formula; symmetry; case; method; remark; result; expt.
Zr4In2BN; P-3m1; -; vdW-DF3-opt2; -; calculated electronic band gap 0.00 eV; -
Ni₂YB₂C; I4/mmm, #139; under biaxial strain of -1.2% in the (100) plane; r2SCAN meta-GGA; -; "λ_e-ph 0.665; electron mean free path λ (300 K) 3.957 nm"; -
SnTaBa₂O₆; P4/mmm, #123; -; MACE-MPA-0 (machine-learned potential); -; V/N 15.0 A^3/atom; -
AuPtBa₂; Amm2, #38; 6 GPa; SevenNet-l3i5 (machine-learned potential); without LO-TO splitting; highest phonon wavenumber at q = 0 (without LO–TO splitting) 111 cm-1; -
Cd2CuInSe4; Cm; -; SG4; -; ω_max(Γ) of the simulation cell 203.6 cm-1; -
WSc₆O₁₂; R-3, #148; -; MACE-MPA-0 (machine-learned potential); -; V/N 11.7 A^3/atom; volume = 11.66 Å³/atom (diffraction)
ZnLiRbS₂; I-4m2, #119; -; r2SCAN meta-GGA; -; V/N 21.6 A^3/atom; -
Cd3Zn5S5Se3; P3m1; -; DFT (PBEsol); -; electron band mass 0.12 mₑ; -
Sc3As2S; Immm; at 10 GPa; HSE06 hybrid DFT; -; calculated electronic band gap 0.00 eV; -
monoclinic GaTe; C2/m, #12; uniaxial strain ε = +1.5% along [010]; WC; -; calculated electronic band gap 0.80 eV; unstrained GaTe (layered, C2/m): band gap = 1.8 eV (0 K)
Ga₃AlPt₄Ge₄; P-43m, #215; +2% axial strain along [001] at fixed cross-section; HSE06 hybrid DFT; -; calculated electronic band gap 0.00 eV; -
SrI₂; P-62m, #189; -; r2SCAN meta-GGA; -; "unit-cell parameter a 8.908 angstrom; unit cell dimension c 5.055 angstrom; density ρ 4.896 g/cm^3; mean nearest-neighbor separation 3.450 angstrom; average distance d_avg from Sr to the 9 nearest atoms 3.552 angstrom"; SrI2 (Pbca): density = 4.55 g/cm³
Al₃Cu₂CoCa₃Sr₃; Cm, #8; -; DFT (PBEsol); -; bulk modulus 25 GPa; -
YTeH; P-6m2, #187; -3.6% axial strain along [0001] at fixed cross-section; SevenNet-0+D3(BJ) (machine-learned potential); -; "energy difference ΔE with respect to the unstrained lattice 11.70 meV atom⁻¹; uniaxial stress σ (positive in tension) -5.664 GPa"; -
CdNaRbF₆; P312, #149; -; r2SCAN meta-GGA; -; V/N 19.0 A^3/atom; -
TiZr₂Al; P4/mmm, #123; -; r2SCAN meta-GGA; -; "phonon resistivity ρ_ph perpendicular to c at T = 300 K 49.97 micro-ohm cm; phonon-limited electrical resistivity ρ_c at 300 K 68.04 micro-ohm cm; λ_e-ph 1.031; electron mean free path λ (300 K) 1.979 nm"; -